LaCu2Al (P63/mmc); MS0; cell volume per atom: 19.6 Å^3/atom
Ag2Ga2SeTe3 (C2); PBEsol; cell volume per atom: 28.4 Å^3/atom
AlSb (F-43m), +0.75% biaxial strain in the (110) plane; PET-OMAD-S (machine-learned potential); cell volume per atom: 29.5 Å^3/atom; vs experiment: unstrained AlSb (F-43m): volume 28.86 Å³/atom (diffraction)
orthorhombic TiRu<sub>2</sub>IrAl<sub>2</sub> (No. 65); PET-OMAD-S (machine-learned potential); cell volume per atom: 13.5 Å^3/atom
TiZn2Al (P4/mmm); r2SCAN; cell volume per atom: 14.7 Å^3/atom
cubic RbKNaP (No. 216); MACE-MPA-0 (machine-learned potential); cell volume per atom: 28.2 Å^3/atom
orthorhombic KNaCa<sub>2</sub>I<sub>2</sub>Br<sub>4</sub> (No. 38); PBEsol; cell volume per atom: 32.6 Å^3/atom
ringwoodite (magnesium orthosilicate), +2% biaxial strain in the (110) plane; PBEsol; cell volume per atom: 9.7 Å^3/atom; vs experiment: unstrained Mg2SiO4 (Fd-3m): volume 9.36 Å³/atom (diffraction)
c-boron nitride, +1.2% uniaxial strain along [001]; HISS; cell volume per atom: 5.8 Å^3/atom; vs experiment: unstrained BN (F-43m): volume 5.91 Å³/atom (diffraction)
tetragonal PdPtNi<sub>2</sub>GeSi (No. 99), -0.8% uniaxial strain along [110]; HSE06; cell volume per atom: 12.9 Å^3/atom
tetragonal Cd<sub>2</sub>AsI (No. 122), at 3 GPa; SevenNet-0 (machine-learned potential); cell volume per atom: 32.6 Å^3/atom
rhombohedral GeSn<sub>8</sub>C (No. 160); GFN1-xTB (tight binding); cell volume per atom: 28.1 Å^3/atom
orthorhombic Ga<sub>5</sub>P<sub>3</sub>Se<sub>3</sub> (No. 25); rSCAN; cell volume per atom: 22.6 Å^3/atom
Heusler MnRh2Sn (Fm-3m); PBEsol; cell volume per atom: 14.9 Å^3/atom; vs experiment: volume 15.20 Å³/atom (diffraction)
gamma′-gallium selenide; LDA; cell volume per atom: 23.6 Å^3/atom; vs experiment: GaSe (P63/mmc): volume 24.13 Å³/atom (diffraction)
HfNiCu (I4mm); HSE06; cell volume per atom: 14.6 Å^3/atom